{"compound": "NaSrRu₂O₆", "space_group": "Pmc2₁", "system": "neutral Sr_{Na}, 40-atom cell, from the pure elements", "method": "PBEsol", "remark": "doubtful", "formation energy [eV]": -3.11}
{"compound": "Fe₂AgS₃", "space_group": "Cmce", "system": "N_{S} (4-fold site), 1 in 12", "method": "LDA", "density of states within about 0.4 eV of the Fermi level [states/eV per atom]": 0.753}
{"compound": "Hf3TaSe8", "space_group": "P-3m1", "system": "neutral Se vacancy (site 1 of 4), 36-atom cell", "method": "r2SCAN+D3(BJ)", "mean outward shift of the defect site's first shell of neighbours [Å]": 0.289, "largest shift of a host atom [Å]": 0.312}
{"compound": "TaMo₆", "space_group": "R3̄", "system": "Nb_{Ta}, 1 in 5", "method": "HSE06", "substitution energy [eV]": 0.09}
{"compound": "AlSb", "space_group": "P4₂/mnm", "experimental value": "AlSb (F-43m): volume 28.86 Å³/atom (diffraction)", "method": "PBEsol", "volume [Å³ per atom]": 30.9}
{"compound": "Y2ZnIn", "space_group": "Fm-3m", "system": "(110) surface, 7.7 Å film", "method": "r2SCAN", "mean distance to the nearest neighbour [Å]": 3.124, "distance between the film's outermost nuclei [Å]": 5.428, "shortest distance between two atoms [Å]": 3.064}
{"compound": "Y₅ScPt₆", "space_group": "C2/m", "system": "neutral V_{Pt} (next to 6 Pt, 1 Sc and 7 Y), 24-atom cell", "method": "HISS", "density of states within about 0.4 eV of the Fermi level [states/eV per atom]": 0.455}
{"compound": "Sr2SnS3", "space_group": "C2/c", "system": "(001) surface, 7.9 Å film", "method": "SG4", "electron affinity [eV]": 1.47}
{"compound": "CoPt₂Ni", "space_group": "I4/mmm", "method": "PET-OMat-S (machine-learned potential)", "shear modulus (Hill average) [GPa]": 93.91, "Young's modulus (Hill average) [GPa]": 241.7, "elastic constant C11 [GPa]": 283.6, "elastic constant C12 [GPa]": 155.5, "elastic constant C13 [GPa]": 142.7, "elastic constant C33 [GPa]": 257.6}
{"compound": "PtSnNb₂S₈", "space_group": "Pm", "system": "sheet, 1 layer", "method": "r2SCAN+rVV10", "mean distance to the nearest neighbour [Å]": 2.440, "height between the outermost atoms [Å]": 3.173, "lattice constant a [Å]": 3.500, "lattice constant b [Å]": 12.25}
{"compound": "TiAl₆", "space_group": "C2/m", "system": "(100)-oriented surface, 14.2 Å film", "method": "PBEsol", "work function [eV]": 3.90}
{"compound": "ZnSnSb2", "space_group": "I-42d", "system": "Ta substituting for Sn, 1 in 8", "method": "r2SCAN", "substitution energy [eV]": 2.11}